Formula & Space group & Case & observed & Functional & Remark & Valence band maximum below the vacuum level [eV] \\
\hline
titanium(IV) oxide(B) & - & (001)-oriented surface, 12.7 Å slab & TiO2 (P42/mnm): ionisation energy = 7.36 eV (single crystal, (001) face, photoelectron spectroscopy) & DFT-PBEsol & - & 7.00 \\
4H-germanium & - & (0001)-oriented surface, 20.0 Å film with H-terminated surfaces & - & LAK & - & 4.49 \\
HfSiC$_{2}$ & R3m, #160 & (11-20)-oriented surface, 8.2 Å slab & - & DFT-PBEsol & - & 3.84 \\
SrMg2FeH8 & P-3m1 & (10-10) surface, 11.7 Å film & - & DFT-PBE & doubtful & 4.03 \\
WMo$_{2}$Re$_{2}$S$_{10}$ & Cm, #8 & free-standing 2D crystal, N = 2 layers & - & PBE+D3(BJ) & doubtful & 4.68 \\
zinc blende aluminium nitride & - & (110)-oriented surface, 4.6 Å slab & AlN (P63mc): ionisation energy = 9.5 eV (air-exposed epitaxial film, unchanged after sputter and anneal, synchrotron ARUPS) & DFT-r2SCAN & - & 5.38 \\
ordered Ge$_{0.4}$Si$_{0.6}$ & C2/m, #12 & (001)-oriented surface, 16.0 Å film with H-terminated surfaces & - & DFT (LDA) & - & 4.50 \\
W$_{2}$MoS$_{3}$Se$_{3}$ & Cm, #8 & free-standing 2D crystal, N = 2 layers & - & PBE+D3(BJ) & doubtful & 5.26 \\
δ-gallium monoselenide & P6$_{3}$mc, #186 & free-standing 2D crystal, N = 2 layers & GaSe (phase not stated): ionisation energy = 5.4 eV & PBE+D3(BJ) & - & 5.49 \\
HgSiN$_{2}$ & P3m1, #156 & (11-20)-oriented surface, 6.3 Å slab & - & DFT (LDA) & doubtful: the cells may differ in a second way, such as a distortion that only some of them made, so their differences needn't come from the stated change & 5.22 \\
Si$_{2}$CGe & P3m1, #156 & (11-20)-oriented surface, 3.4 Å slab & - & PBE+D3(BJ) & - & 4.93 \\
Pb2SSe & P4/mmm & (110) surface, 6.0 Å film & - & DFT (LDA) & - & 4.53 \\
Al$_{2}$Si$_{2}$O$_{7}$ & - & (001)-cut slab, thickness t ≈ 9 Å (ordered-cell indices) & - & DFT-HSE06 & - & 8.24 \\
lithium nitride hydride & I4$_{1}$/a, #88 & (110)-oriented surface, 3.4 Å slab & - & DFT-PBEsol & - & 2.74 \\
beta-InGaO$_{3}$ & - & (100)-oriented surface, 6.3 Å slab & - & DFT-PBE & - & 6.69 \\
wurtzite cadmium monoxide & P6$_{3}$mc, #186 & (10-10)-oriented surface, 9.4 Å slab & - & DFT-PBEsol & - & 5.71 \\
alpha-lithium metagallate & R-3m, #166 & (11-20)-oriented surface, 8.7 Å slab & - & WC & - & 5.97 \\
ordered Ge$_{0.25}$Si$_{0.75}$ & P2/m, #10 & (001)-oriented surface, 13.5 Å film with H-terminated surfaces & - & DFT-PBEsol & - & 4.40 \\
Mg$_{2}$CdHg$_{2}$S$_{2}$Te$_{3}$ & Cm, #8 & (010)-oriented surface, 8.7 Å slab & - & DFT (LDA) & - & 5.78 \\
zinc-blende AlAs & F-43m & (110) surface, 16.1 Å film & AlAs (F-43m): ionisation energy = 6 eV & DFT-r2SCAN & - & 5.64 \\
ZrSSe & P-3m1, #164 & free-standing 2D crystal, N = 4 layers & - & DFT-r2SCAN & - & 6.17 \\
Sn$_{2}$ZnO$_{3}$ & - & neutral antisite Sn on the Zn sublattice ($\mathrm{Sn_{Zn}}$) in a sheet, 36-site supercell & - & DFT-r2SCAN & doubtful: it relaxed to a cell whose proportions differ from the given one's by over 8% & 5.52 \\
MoSTe & - & free-standing 2D crystal & - & PBE+SOC & doubtful & 4.39 \\
Be$_{3}$CdS$_{2}$Te$_{2}$ & R3m, #160 & (11-20)-oriented surface, 3.9 Å slab & - & DFT-PBE & - & 5.94 \\